{"compound": "MgSnAs₂", "space_group": "R3m", "system": "-4.5% uniaxial strain along [0001]", "method": "MACE-MPA-0 (machine-learned potential)", "energy relative to the unstrained cell [meV/atom]": 8.397, "uniaxial stress, positive in tension [GPa]": -2.085}
{"compound": "1T-SnSe2", "space_group": "P-3m1", "system": "+2.4% biaxial strain in the (0001) plane", "method": "r2SCAN+rVV10", "energy relative to the unstrained cell [meV/atom]": 11.22, "mean in-plane stress, positive in tension [GPa]": 2.763}
{"compound": "GeSi5N8", "space_group": "I-4", "system": "-0.8% biaxial strain in the (001) plane", "method": "DFT (PBEsol)", "strain normal to the (001) plane [%]": 0.896}
{"compound": "Li₂SiO₃ (lithium metasilicate)", "space_group": "Cmc2₁", "system": "-1.2% biaxial strain in the (001) plane", "method": "DFT (r2SCAN)", "hole mass (harmonic mean over directions) [m_e]": 2.529, "energy relative to the unstrained cell [meV/atom]": 1.895, "mean in-plane stress, positive in tension [GPa]": -2.101}
{"compound": "Rb₂PtI₆ (rubidium hexaiodoplatinate)", "space_group": "Fm3̄m", "method": "hybrid DFT (HSE06)", "calculated band gap [eV]": 1.20, "measured": "optical gap = 1.33 eV (powder)"}
{"compound": "simple cubic tin", "method": "DFT (LDA)", "volume [Å³/atom]": 27.2, "measured": "Sn (I41/amd): volume = 27.05 Å³/atom (diffraction)"}
{"compound": "Zr₂TiNiSi₄", "space_group": "Pm", "method": "DFT (PBE)", "density of states within about 0.2 eV of the Fermi level [states/eV per atom]": 0.533}
{"compound": "As2Se3", "system": "sheet, +2.4% uniaxial strain along a shortest lattice vector, other dimensions held", "method": "HSE06+D3(BJ)", "calculated band gap [eV]": 1.11}